[HSE06 hybrid DFT] orthorhombic HfNb4O8 (Cmce, no. 64): total magnetic moment per atom = 0.00 μ_B/atom
[r²SCAN+rVV10] body-centered tetragonal zinc(II) oxide: total magnetic moment per atom = 0.00 μ_B/atom; vs expt.: ZnO (P63mc): saturation moment per atom 0.0045 μB (298 K, defect-induced magnetism, 480 nm thick film, maximum versus thickness; bulk is diamagnetic, SQUID magnetometry)
[r2SCAN meta-GGA] LaMgCo (Cmcm): total magnetic moment per atom = 0.00 μ_B/atom
[r2SCAN meta-GGA] orthorhombic Zr6Ta2O17 (Ima2, no. 46): total magnetic moment per atom = 0.00 μ_B/atom
[r²SCAN+U] orthorhombic FeTi2NbO8 (Amm2, no. 38): total magnetic moment per atom = 0.00 μ_B/atom
[r2SCAN meta-GGA] cubic MgHf3CN3 (Pm-3m, no. 221): total magnetic moment per atom = 0.00 μ_B/atom
[r²SCAN+rVV10] NiSeS (I4/m): total magnetic moment per atom = 0.00 μ_B/atom
[r2SCAN meta-GGA] orthorhombic Rh2TeO6 (Pnnm, no. 58): total magnetic moment per atom = 0.00 μ_B/atom
[r2SCAN meta-GGA] trigonal Ti4SiN3 (P-3m1, no. 164): total magnetic moment per atom = 0.00 μ_B/atom
[r2SCAN meta-GGA] C15 PuCo2: total magnetic moment per atom = 1.00 μ_B/atom
[r2SCAN meta-GGA] RbUSbO6 (P41): total magnetic moment per atom = 0.00 μ_B/atom
[r2SCAN meta-GGA] monoclinic Mg2Si5N8 (Cc, no. 9): total magnetic moment per atom = 0.00 μ_B/atom
[r²SCAN+rVV10] tetragonal CaGeAs2 (I-42d, no. 122): total magnetic moment per atom = 0.00 μ_B/atom
[r2SCAN meta-GGA] tetragonal PbTiO3 (P4mm): total magnetic moment per atom = 0.00 μ_B/atom
[r²SCAN+rVV10] monoclinic Pb2SnGeTe4 (Cm, no. 8): total magnetic moment per atom = 0.00 μ_B/atom
[r2SCAN meta-GGA] trigonal Ti3N2S2 (P-3m1, no. 164): total magnetic moment per atom = 0.00 μ_B/atom
[r2SCAN meta-GGA] monoclinic Sc2InS4 (C2/m, no. 12): total magnetic moment per atom = 0.00 μ_B/atom
[r²SCAN+rVV10] trigonal cadmium perrhenate (CdRe2O8) (P-3m1, no. 164): total magnetic moment per atom = 0.00 μ_B/atom
[r²SCAN+U] hexagonal NaMoO2 (P63mc, no. 186): total magnetic moment per atom = 0.00 μ_B/atom
[r²SCAN+rVV10] monoclinic CuGaSi2N4 (Pc, no. 7): total magnetic moment per atom = 0.00 μ_B/atom
[r²SCAN+U] perovskite YTiO3 (Pnma): total magnetic moment per atom = 0.20 μ_B/atom; vs expt.: saturation moment per atom 0.168 μB (orthorhombic GdFeO3-type perovskite, single crystal, 5 K, SQUID magnetometry)
[r²SCAN+rVV10] trigonal HgGe4Te5 (P3m1, no. 156): total magnetic moment per atom = 0.00 μ_B/atom
[r²SCAN+U] monoclinic TlCuO (P21/m, no. 11): total magnetic moment per atom = 0.00 μ_B/atom
[r²SCAN+rVV10] CdI2-type zirconium(IV) selenide: total magnetic moment per atom = 0.00 μ_B/atom